Computed values

RS-DDH predicts that ScNaTe2 (P63/mmc) has a computed energy band gap of 1.17 eV. Experimentally, ScNaTe2 (R-3m) has a band gap of 1.2 eV (powder, optical absorption).

r2SCAN gives RbRhSe2 (R-3m) a lowest zone-center optical phonon frequency (negative if imaginary) of 74.14 cm-1.

SCAN+rVV10 predicts that 10H-zinc monosulfide has a computed lowest direct band-gap energy E_dir of 2.545 eV. In the lab, ZnS (cubic, F-43m) shows a band gap of 3.68 eV (298 K).

PET-OMat-S (machine-learned potential) gives cubic CaVO3 (Pm-3m) a volume per atom of 11.4 Å³/atom.

r²SCAN0 gives InCu2BSe4 (C2) an E_onset (α = 10 μm⁻¹) of 3.458 eV, a reflectivity R(λ = 589 nm) of 22.78 %, an index of refraction n for 589 nm light of 2.826, an extinction coefficient at 589 nm of 0.000, an index of refraction n for 193 nm light of 2.953 and an extinction coefficient at 193 nm of 1.153.

r²SCAN+D3(BJ) predicts that C6H8I4Hg2N2 (P-1) (under 2 GPa) has a computed energy band gap of 2.07 eV.

r2SCAN predicts that stannous sulfide (SnS) (P21/m) (biaxially strained by +3% in the (010) plane) has a volume per atom of 26.3 Å³/atom. In experiments on unstrained SnS (Pnma), the volume is 24.54 Å³/atom (diffraction).

BEEF-vdW gives Ta2HgO6 (P42/mnm) a Debye temperature derived from elastic moduli of 362.2 K.

rVV10 predicts that Sn2SiSSe5 (P3m1) has a computed energy band gap of 0.19 eV.

PET-OMat-S (machine-learned potential) predicts that MoHfSiC3 (P3m1) has a volume per atom of 13.1 Å³/atom.

PBEsol predicts that Ag2Ca3AsP3 (Cm) has an electronic density of states near the Fermi level (within about 0.2 eV) of 0.435 states/eV per atom.

HISS gives Sn2InTe4 (P2/m) a volume per atom of 32.2 Å³/atom.